Calculated properties

crystal & space group & case & theory & remark & result & observed \\
\hline
MgMnO2 & C2/m & neutral Mn-on-Mg antisite, 32-atom cell & PBEsol & - & theoretical largest energy gap near the Fermi level 0.935 eV; theoretical ε(lowest unoccupied) − ε(highest occupied) 0.935 eV & - \\
monoclinic ZrSi$_2$N$_4$ & Pm, no. 6 & - & HSE06@PBE & - & theoretical largest energy gap near the Fermi level 3.488 eV; theoretical ε(lowest unoccupied) − ε(highest occupied) 3.488 eV & - \\
rhombohedral Mg$_2$In$_3$AlO$_8$ & R$\bar{3}$m, no. 166 & - & HSE06 & - & theoretical largest energy gap near the Fermi level 3.767 eV; theoretical ε(lowest unoccupied) − ε(highest occupied) 3.767 eV & - \\
orthorhombic Pb$_2$TiSnO$_6$ & Amm2, no. 38 & - & HSE06 & - & theoretical largest energy gap near the Fermi level 3.405 eV; theoretical ε(lowest unoccupied) − ε(highest occupied) 3.405 eV & - \\
rhombohedral Li$_2$NbAsO$_6$ & R3, no. 146 & - & PBE & - & theoretical largest energy gap near the Fermi level 2.988 eV; theoretical ε(lowest unoccupied) − ε(highest occupied) 2.988 eV & - \\
trigonal In$_3$GaTe$_2$Se$_2$ & P3m1, no. 156 & - & r2SCAN+rVV10 & - & theoretical largest energy gap near the Fermi level 0.681 eV; theoretical ε(lowest unoccupied) − ε(highest occupied) 0.681 eV & - \\
WMoSSe3 & P3m1 & Sb substituting for Se (site 2 of 3), 1 in 12 & optB88-vdW & - & theoretical largest energy gap near the Fermi level 0.546 eV; theoretical ε(lowest unoccupied) − ε(highest occupied) 0.000 eV & - \\
trigonal W$_3$MoSSe$_7$ & P3m1, no. 156 & - & r2SCAN+rVV10 & - & theoretical largest energy gap near the Fermi level 0.810 eV; theoretical ε(lowest unoccupied) − ε(highest occupied) 0.810 eV & - \\
tetragonal zirconium titanate (ZrTiO$_4$) & I$\bar{4}$m2, no. 119 & Ta-for-Ti substitution (TaTi), -1% biaxial strain in the (001) plane, 1/5 doping & PBEsol & - & theoretical largest energy gap near the Fermi level 2.838 eV; theoretical ε(lowest unoccupied) − ε(highest occupied) 0.000 eV & undoped ZrTiO4 (alloy, Pbcn): band gap = 3.65 eV (diffuse reflectance at room temperature) \\
cubic BaSr$_3$F$_8$ & Pm$\bar{3}$m, no. 221 & neutral Ba interstitial (Ba$_\text{i}$), supercell of 24 atoms & r2SCAN & - & theoretical largest energy gap near the Fermi level 6.506 eV; theoretical ε(lowest unoccupied) − ε(highest occupied) 0.470 eV & - \\
tungsten disulfide (WS$_2$) & - & nanosheet & HSE06 & - & theoretical largest energy gap near the Fermi level 2.635 eV; theoretical ε(lowest unoccupied) − ε(highest occupied) 2.635 eV & - \\
orthorhombic tantala (Ta$_2$O$_5$) & Cmmm, no. 65 & P-for-O substitution (PO) (site 3 of 3), 10% P-doped & HSE06@PBE & - & theoretical largest energy gap near the Fermi level 1.821 eV; theoretical ε(lowest unoccupied) − ε(highest occupied) 1.821 eV; total spin moment m$_s$ of the cell 1 μB; largest atomic spin magnetic moment 0.312 μB & undoped Ta2O5 (phase not stated): band gap = 3.9 eV \\
triclinic GaAlO$_3$ & P$\bar{1}$, no. 2 & In-for-Al substitution (InAl), on 1 of 6 sublattice sites & PBE0@PBE & - & theoretical largest energy gap near the Fermi level 5.427 eV; theoretical ε(lowest unoccupied) − ε(highest occupied) 5.427 eV & GaAlO3 (alloy, R-3c): band gap = 6.45 eV (film, XPS energy-loss onset) \\
orthorhombic PbCaTi$_2$O$_6$ & Pmm2, no. 25 & F-for-O substitution (FO) (site 2 of 4), 16.7% F-doped & PBE+U & doubtful: the cell isn't fully relaxed & theoretical largest energy gap near the Fermi level 1.429 eV; theoretical ε(lowest unoccupied) − ε(highest occupied) 0.000 eV & - \\
marcasite-type iron diselenide & - & - & PBEsol & - & theoretical largest energy gap near the Fermi level 0.353 eV; theoretical ε(lowest unoccupied) − ε(highest occupied) 0.353 eV & band gap = 1.0 eV (orthorhombic) \\
trigonal WMo$_3$Se$_3$Te$_5$ & P3m1, no. 156 & Bi-for-Te substitution (BiTe) (site 1 of 5), on 1 of 15 sublattice sites & rev-vdW-DF2 & - & theoretical largest energy gap near the Fermi level 0.342 eV; theoretical ε(lowest unoccupied) − ε(highest occupied) 0.000 eV & - \\
SnGeSTe & R3m & - & PW91 & - & theoretical largest energy gap near the Fermi level 0.519 eV; theoretical ε(lowest unoccupied) − ε(highest occupied) 0.519 eV & - \\
thortveitite-type In2Ge2O7 & C2/m & - & PBE+D3(BJ) & - & theoretical largest energy gap near the Fermi level 2.047 eV; theoretical ε(lowest unoccupied) − ε(highest occupied) 2.047 eV & band gap = 4.43 eV \\
21R-silicon carbide & - & Al-for-Si substitution (AlSi) (site 6 of 7), 4.76% Al-doped & GFN1-xTB (tight binding) & - & theoretical largest energy gap near the Fermi level 1.992 eV; theoretical ε(lowest unoccupied) − ε(highest occupied) 0.000 eV & undoped SiC (21R, R3m): band gap = 2.86 eV (exciton energy gap, at 4.2 or 6 K) \\
CdI2-type hafnium disulfide & - & +1.6% biaxial strain in the (0001) plane & LDA & - & theoretical largest energy gap near the Fermi level 0.855 eV; theoretical ε(lowest unoccupied) − ε(highest occupied) 0.855 eV & unstrained HfS2 (P-3m1): band gap = 2.02 eV (300 K, transmittance and thermoreflectance) \\
NaSnN & P63mc & Sb substituting for Sn, 25% Sb & PBE & - & theoretical largest energy gap near the Fermi level 0.588 eV; theoretical ε(lowest unoccupied) − ε(highest occupied) 0.000 eV & - \\
orthorhombic MgCd$_3$S$_4$ & Amm2, no. 38 & - & PBE & - & theoretical largest energy gap near the Fermi level 1.456 eV; theoretical ε(lowest unoccupied) − ε(highest occupied) 1.456 eV & - \\
monoclinic KCrP$_2$S$_7$ & C2, no. 5 & neutral S interstitial (S$_\text{i}$), supercell of 33 atoms & PBEsol & - & theoretical largest energy gap near the Fermi level 1.022 eV; theoretical ε(lowest unoccupied) − ε(highest occupied) 1.022 eV & - \\
tetragonal Cu$_2$AlGaSe$_4$ & I$\bar{4}$, no. 82 & neutral Ga on the Al site (GaAl), supercell of 40 atoms & r2SCAN0+D4 & - & theoretical largest energy gap near the Fermi level 2.409 eV; theoretical ε(lowest unoccupied) − ε(highest occupied) 2.409 eV & undoped CuAl0.5Ga0.5Se2 (alloy): band gap = 2.21 eV (single crystal, 10 K, from A exciton series, wavelength-modulated reflectivity) \\
monoclinic GeSi$_3$O$_8$ & C2, no. 5 & neutral F in an interstitial position (F$_\text{i}$), supercell of 24 atoms & PBEsol & - & theoretical largest energy gap near the Fermi level 4.490 eV; theoretical ε(lowest unoccupied) − ε(highest occupied) 0.199 eV & - \\
cubic Na$_6$O$_2$BrCl & Fm$\bar{3}$m, no. 225 & I-for-Br substitution (IBr), on 1 of 4 sublattice sites & HSE06@PBE & - & theoretical largest energy gap near the Fermi level 3.694 eV; theoretical ε(lowest unoccupied) − ε(highest occupied) 3.694 eV & - \\
monoclinic Sn$_2$SSe$_3$ & P2/m, no. 10 & Br-for-S substitution (BrS), on 1 of 4 sublattice sites & optB88-vdW & - & theoretical largest energy gap near the Fermi level 0.387 eV; theoretical ε(lowest unoccupied) − ε(highest occupied) 0.000 eV & - \\
rhombohedral ScInN$_2$ & R$\bar{3}$m, no. 166 & neutral Sc on the In site (ScIn), supercell of 28 atoms & B3LYP & - & theoretical largest energy gap near the Fermi level 3.328 eV; theoretical ε(lowest unoccupied) − ε(highest occupied) 3.328 eV & - \\
trigonal BeCdHgSe$_3$ & P3m1, no. 156 & Au-for-Hg substitution (AuHg), on 1 of 4 sublattice sites & r2SCANh & doubtful: a missing or small moment may come from starting with too little spin, or none & theoretical largest energy gap near the Fermi level 0.749 eV; total spin moment m$_s$ of the cell 0.000 μB; largest atomic spin magnetic moment 0.000 μB & - \\
Ga2SeS & P-3m1 & neutral Li interstitial, 48-atom cell & PBE+D3(BJ) & - & theoretical largest energy gap near the Fermi level 1.118 eV; theoretical ε(lowest unoccupied) − ε(highest occupied) 0.000 eV & - \\
monoclinic ScYO$_3$ & C2/m, no. 12 & - & PBE & - & theoretical largest energy gap near the Fermi level 3.842 eV; theoretical ε(lowest unoccupied) − ε(highest occupied) 3.842 eV & ScYO3 (phase not stated): band gap = 5.8 eV (film, co-sputtered on Ge) \\
orthorhombic Ba$_3$HfTi$_2$O$_9$ & Pmm2, no. 25 & neutral Ba-site vacancy (VBa) (site 2 of 2), supercell of 30 atoms & HSE06 & - & theoretical largest energy gap near the Fermi level 2.401 eV; theoretical ε(lowest unoccupied) − ε(highest occupied) 0.647 eV; total spin moment m$_s$ of the cell 2 μB; largest atomic spin magnetic moment 0.668 μB & - \\